EAM (force field) gives tetragonal FePd6Au (P4/mmm, no. 123) (+1.5% biaxial strain parallel to (110)) an atomic volume of 14.8 Å³ per atom.
DFT (PBE) gives trigonal InBN2 (P3m1, no. 156) a hole effective mass (harmonic mean over directions) of 0.357 m_0.
Experiment gives SrTiO3 (Pm-3m) a volume of 11.91 Å³/atom (diffraction). CHGNet 0.3.0 (machine-learned potential) predicts that cubic SrTiO3 (Pm-3m, no. 221) has an atomic volume of 12.3 Å³ per atom.
rev-vdW-DF2 predicts that tetragonal CuSnO2 (P4mm, no. 99) (+3% biaxial strain parallel to (001)) has an a of 3.965 Å, a cell length c of 3.906 Å, a density ρ of 5.794 g/cm^3, an average nearest-neighbor distance ⟨dNN⟩ of 2.071 Å, a shortest Cu nearest-neighbour distance of 2.002 Å and a longest Cu–neighbour distance in the first coordination sphere of 2.002 Å.
revTPSS gives tetragonal RbInZr2O6 (I-42m, no. 121) (remark: doubtful: it includes the strain energy of another functional's geometry) a formation enthalpy of -2.56 eV atom⁻¹.
DFT (PBE) gives MgZn3Te4 (P3m1) (on the lattice of CdZn3Te4) a hole effective mass (harmonic mean over directions) of 0.240 m_0.
DFT (PBEsol) predicts that a two-dimensional crystal of GeBi2S2Te2 has an a of 4.097 Å, an average nearest-neighbor distance ⟨dNN⟩ of 2.848 Å and a vertical distance between the top and bottom atoms of 10.45 Å.
Measurements on BP (zinc blende, F-43m) find a highest zone-centre phonon of 794 cm⁻¹ (300 K, Raman scattering). DFT-LDA predicts that hexagonal BP (P-6m2, no. 187) (remark: without LO-TO splitting) has a maximum zone-center phonon frequency (no LO-TO splitting) of 998 cm^-1.